First-principles data

HfO2 [P42/nmc] (-0.75% biaxial strain in the (001) plane) was studied in PBE, where its calculated E_g (direct) equals 4.761 eV. In experiments on unstrained HfO2 (monoclinic, P21/c), the smallest direct gap is 5.61 eV (powder, 300 K, diffuse reflectance).

Within rVV10, NbMoS4 [P-6m2, no. 187] is found to have a V/N of 19.0 A^3/atom.

Within PBE, Ru2RhNi [P3m1, no. 156] is found to have a heat of formation of 0.04 eV atom⁻¹.

Within r²SCAN+rVV10, HfGeNb2O8 [Pmm2, no. 25] is found to have a density of states within about 0.4 eV of the Fermi energy of 0.417 states/eV per atom.

W3GeSi5 [Cm, no. 8] was studied in PBEsol, where its minimum first-shell coordination distance d_min of Si equals 2.587 Å and its longest Si bond length in the first coordination shell equals 2.664 Å.

Within PET-OMAD-S (machine-learned potential), NbTaMo2 [P4/mmm, no. 123] is found to have a bulk modulus K of 208 GPa.

Y2Zr3Al3 [Amm2] (-2% biaxial strain in the (010) plane) was studied in PBE, where its lattice parameter along the a axis equals 4.907 Å, its unit-cell parameter b equals 6.683 Å, its cell parameter along the c axis equals 10.85 Å, its D_calc equals 4.971 g/cm³, its average nearest-neighbor distance ⟨d_NN⟩ equals 2.924 Å and its minimum first-shell coordination distance d_min of Al equals 2.776 Å.

Within LDA, Cd2PI [P3m1] (+2% uniaxial strain along [11-20]) is found to have a V/N of 30.4 A^3/atom.